DFT-r2SCAN run on In3AsSb2 (Imm2, no. 44) finished: cell volume per atom = 32.9 A^3/atom
PET-OMat-S+D3(BJ) (machine-learned potential) run on Hf2P2S (P-3m1, no. 164) finished: cell volume per atom = 17.5 A^3/atom
MACE-MPA-0 (machine-learned potential) run on Sn8AuSb (C222, no. 21), P = 4 GPa finished: cell volume per atom = 26.1 A^3/atom
GFN1-xTB (tight binding) run on InAlP2 (P-4m2) finished: cell volume per atom = 23.8 A^3/atom
SevenNet-l3i5+D3(BJ) (machine-learned potential) run on Hf3ZrO8 (I-42m) finished: cell volume per atom = 11.2 A^3/atom
AM05 run on MnCrP8 (C2) finished: cell volume per atom = 14.6 A^3/atom
PET-OMat-S (machine-learned potential) run on Pt2Ge (P63/mmc, no. 194), P = 4.5 GPa finished: cell volume per atom = 15.6 A^3/atom
PBE+D3(BJ) run on InGa3Se4 (P3m1) finished: cell volume per atom = 25.6 A^3/atom
DFT-PBE run on HfZrNbN3 (I4mm) finished: cell volume per atom = 11.6 A^3/atom
PBE+U run on EuPt2Se3 (P41212) finished: cell volume per atom = 26.8 A^3/atom
DFT-PBE run on Fe3Au3O8 (R32) finished: cell volume per atom = 12.4 A^3/atom
DFT (LDA) run on Ga4Se3S (P3m1, no. 156) finished: cell volume per atom = 22.7 A^3/atom
WC run on TiGeO4 (F-43m, no. 216), P = 6 GPa finished: cell volume per atom = 21.5 A^3/atom
rev-vdW-DF2 run on BaSiN2 (P-6m2) finished: cell volume per atom = 22.8 A^3/atom [experimental value: BaSiN2 (Cmce): volume 15.09 Å³/atom (150 K, diffraction)]
MACE-MPA-0 (machine-learned potential) run on HgSnS2 (R-3m, no. 166) finished: cell volume per atom = 23.0 A^3/atom
DFT-PBEsol run on Heusler LiAg2Sn (Fm-3m) finished: cell volume per atom = 17.4 A^3/atom [experimental value: volume 17.90 Å³/atom (293 K, diffraction)]
DFT-r2SCAN run on AlInZn3O6 (R3m, no. 160), +1% equibiaxial strain in (0001) finished: cell volume per atom = 11.6 A^3/atom
DFT-PBE run on MnVO4 (Cmmm), +1% biaxial strain in the (001) plane finished: cell volume per atom = 9.9 A^3/atom
CHGNet 0.3.0 (machine-learned potential) run on Ca2NI (R-3m, no. 166), -3% strain applied along the [11-20] axis finished: cell volume per atom = 23.3 A^3/atom
DFT-r2SCAN run on ZnSiO3 (Ibam), +0.75% uniaxial strain along [100] finished: cell volume per atom = 13.9 A^3/atom [experimental value: unstrained ZnSiO3 (C2/c): volume 11.05 Å³/atom (diffraction)]
DFT-r2SCAN run on SnMg2SiN4 (I-4, no. 82) finished: cell volume per atom = 12.2 A^3/atom
PET-MAD-S 1.6 (machine-learned potential) run on SnSi3Ge4 (P3m1) finished: cell volume per atom = 23.2 A^3/atom
r²SCAN+D3(BJ)-ATM run on NbBiC2 (P63mc, no. 186) finished: cell volume per atom = 19.3 A^3/atom
MACE-MPA-0 (machine-learned potential) run on GaIn3As4 (P-43m, no. 215), -0.8% strain applied along the [111] axis finished: cell volume per atom = 28.1 A^3/atom
PBE+D3(BJ) run on PSe (P-3m1), +0.75% uniaxial strain along [11-20] finished: cell volume per atom = 19.3 A^3/atom
DFT (LDA) run on SnCuO2 (P4mm, no. 99), -1.5% strain applied along the [100] axis finished: cell volume per atom = 14.6 A^3/atom
rev-vdW-DF2 run on SnGeS2 (Pmn21, no. 31) finished: cell volume per atom = 22.7 A^3/atom
PBE+D4 run on Mg2PCl (P-6m2, no. 187) finished: cell volume per atom = 23.1 A^3/atom
DFT-PBE run on CdBa3P2O (P4/mmm, no. 123) finished: cell volume per atom = 33.0 A^3/atom
DFT-PBEsol run on C11b NbSi2 (I4/mmm) finished: cell volume per atom = 14.5 A^3/atom [experimental value: NbSi2 (P6222): volume 14.60 Å³/atom (diffraction)]
PET-MAD-S 1.6+D3(BJ) (machine-learned potential) run on Ta2LiKO6 (R32, no. 155), P = 3 GPa finished: cell volume per atom = 11.7 A^3/atom
DFT-r2SCAN run on monoclinic magnesium tungstate, -1% equibiaxial strain in (010) finished: cell volume per atom = 10.8 A^3/atom [experimental value: unstrained MgWO4 (P2/c): volume 11.00 Å³/atom (diffraction)]